Simulation summary

ω-Mo / EAM (force field) (remark: doubtful: it relaxed to a cell whose proportions differ from the given one's by over 8%) / atomic volume 16.9 Å^3/atom; vs observed: Mo (Im-3m): volume 15.58 Å³/atom (diffraction)
Mg₃Pt₂CuGa₃ in No. 189 / LDA / computed electronic band gap 0.00 eV
Sr₄CdHgAs₄ in No. 8, (001) plane strained biaxially by +0.5% / HSE06 / atomic volume 29.2 Å^3/atom
CsLiMnTe₂ in No. 119, (001)-plane biaxial strain: +1.6%, cell clamped out of plane / HSEsol (remark: not the ground state) / computed electronic band gap 2.09 eV
Ga₅PSb₄ in No. 82 / PET-OMat-S+D3(BJ) (machine-learned potential) / frequency of the lowest Γ-point optical mode (negative values denote imaginary frequencies) 67.09 cm-1 / directionally averaged lattice thermal conductivity κL at 300 K 13.49 W/m-K / lattice thermal conductivity perpendicular to the c axis at 300 K 13.77 W/m-K / lattice thermal conductivity κL along c at 300 K 12.94 W/m-K / isotropic average of the lattice thermal conductivity tensor at 300 K in the absence of isotopic disorder 13.66 W/m-K
RhPdCuAl in No. 216, pressure: 6 GPa / HSE06 / computed electronic band gap 0.00 eV
Al₃VO₄Cl₄ in No. 42 / r²SCAN+D3(BJ) (remark: doubtful) / hole effective mass (harmonic mean over directions) 4.288 mₑ
TaPt in No. 51 / mBEEF / DOS within ~0.4 eV of EF 0.733 states/eV per atom
Hf3TiP4 in P3m1, at 7.5 GPa / BLYP / computed electronic band gap 0.00 eV
PbHgSnS₃ in No. 156 / GGA-PBEsol (remark: without LO-TO splitting) / ω_max(Γ) 227 cm-1
Y₂AsN in No. 123 / optB88-vdW / computed electronic band gap 0.00 eV
AgCuGa₂O₄ in No. 187, (0001) plane strained biaxially by -2.4% / HSE06 / computed Eg^dir 3.129 eV / energy difference ΔE with respect to the unstrained lattice 13.77 meV per atom / average in-plane stress (tensile positive) -8.365 GPa